Calculated properties

Task: estimate the HSE03 result for ordered MoS0.75Te1.25 in Cm.
Answer: calculated direct band gap 1.108 eV

Task: estimate the SevenNet-0 (machine-learned potential) result for Ca2PbCl6 in P-3m1.
Answer: atomic volume 27 Å^3/atom

Task: estimate the DFT (r2SCAN) result for Sr2FeO3Cl in P4/nmm (FM).
Answer: total magnetic moment per atom 0.7 Bohr magnetons per atom

Q: What does DFT-PBE give for NaLiSiH6 in F-43m?
A: The average electron effective mass is 0.47 m0.

Task: estimate the DFT-PBEsol result for ordered CdSe0.5Te0.5 in R-3m (in the unit cell of Sn2SeTe).
Answer: D(E) averaged from about 0.2 eV below to about 0.2 eV above E_F 0.394 states/eV per atom and average band velocity magnitude at E_F 3.742 10⁵ m/s

Q: What does vdW-DF2 give for SrCuP in P63/mmc?
A: The calculated direct band gap is 0.545 eV.

Task: estimate the DFT-PBEsol result for TaP2 (tantalum diphosphide) in C2/m.
Answer: average distance from the Ta site to its 8 nearest neighbors 2.579 angstrom

Q: What does DFT (r2SCAN) give for ordered In0.5Al0.5As in P-3m1?
A: The atomic volume is 21 Å^3/atom.

Task: estimate the DFT-PBEsol result for Ge3N2P2 in P21/m.
Answer: wavenumber of the lowest-lying optical phonon at the Brillouin zone centre (negative if imaginary) 48.62 cm⁻¹

Task: estimate the DFT-PBEsol result for K2BiNbO6 in Pmm2.
Answer: wavenumber of the lowest-lying optical phonon at the Brillouin zone centre (negative if imaginary) -171.2 cm⁻¹

Q: What does PBE+D3(BJ) give for W2Re2S7Se in Pm?
A: The ΔH_f is -0.6 eV atom⁻¹.

Task: estimate the DFT-PBE result for GaB2N2As in P3m1 (at 2.5 GPa).
Answer: D(E) averaged from about 0.2 eV below to about 0.2 eV above E_F 0.040 states/eV per atom

Q: What does DFT-PBE give for HfTaNbN3 in P3m1?
A: The D(E) averaged from about 0.2 eV below to about 0.2 eV above E_F is 0.411 states/eV per atom.

Q: What does DFT (r2SCAN) give for K3LaCl6 in Fm-3m?
A: The ΔH_f is -2.3 eV atom⁻¹.

Task: estimate the DFT-PBEsol result for ordered Mg0.5Zn0.5O in P3m1.
Answer: wavenumber of the lowest-lying optical phonon at the Brillouin zone centre (negative if imaginary) 130.8 cm⁻¹, mean electronic dielectric constant ε_∞ 3.809 and static refractive index n(0) averaged over directions 1.952

Task: estimate the PET-MAD-S 1.6 (machine-learned potential) result for PbSi3 in Fmm2.
Answer: ΔH_f 0.4 eV atom⁻¹

Task: estimate the DFT-PBE result for WCu5 in P6322 (at 6 GPa).
Answer: calculated band-gap energy 0.0 eV

Q: What does DFT-PBEsol give for IrNi7Si8 in Cm (at 2 GPa)?
A: The D(E) averaged from about 0.4 eV below to about 0.4 eV above E_F is 0.262 states/eV per atom.

Q: What does DFT-PBEsol give for Hf3SnTe8 in P-3m1?
A: The D(E) averaged from about 0.4 eV below to about 0.4 eV above E_F is 0.352 states/eV per atom.

Task: estimate the DFT (r2SCAN) result for ordered Ga0.25Al0.75Sb0.5As0.5 in Pm (uniaxial strain ∥ [010]: +2%).
Answer: atomic volume 26 Å^3/atom

Task: estimate the PET-OMat-S (machine-learned potential) result for Lu3Pt2PdBi3 in Imm2.
Answer: atomic volume 25 Å^3/atom

Q: What does PBE+D4 give for KLi2F3 in Immm (at 4.5 GPa)?
A: The calculated band-gap energy is 7.0 eV.

Task: estimate the DFT-PBE result for Mo2Rh in Fm-3m (at 3 GPa).
Answer: D(E) averaged from about 0.2 eV below to about 0.2 eV above E_F 1.068 states/eV per atom and average band velocity magnitude at E_F 3.839 10⁵ m/s

Q: What does DFT (LDA) give for tetragonal tungstia in P4/ncc?
A: The atomic volume is 13 Å^3/atom.
Measurements on it find a volume of 13.74 Å³/atom (diffraction).